Calculated properties

HSE06 hybrid DFT run on calcium zinc oxysulfide (CaZnOS) (P63mc) finished: calculated smallest valence-to-conduction band separation at the same k-point = 3.96 eV, mass density = 3.65 g/cc, decomposition energy (negative if stable) = 3 meV per atom; vs experimental value: band gap = 4.27 eV (powder, diffuse reflectance), density = 3.66 g/cm³ (hexagonal, calculated from lattice parameters)
DFT (PBE) run on ZnNi3O4 (C2/m) finished: mass density = 6.70 g/cc, decomposition energy (negative if stable) = 213 meV per atom, atomization energy per atom = 4.25 eV atom⁻¹